First-principles data

formula	symmetry	functional	calculated band gap with SOC [eV]	lab value
PaTl$_{2}$Rb$_{3}$S$_{6}$	#12	hybrid DFT (HSE06)	0.00	-
Nb$_{3}$Sb	#223	DFT (r2SCAN)	0.00	band gap 0 eV (a metal, no gap)
MgBiCaO$_{4}$	#74	DFT (r2SCAN)	0.00	-
InSc$_{2}$Te$_{4}$	#63	hybrid DFT (HSE06)	0.00	-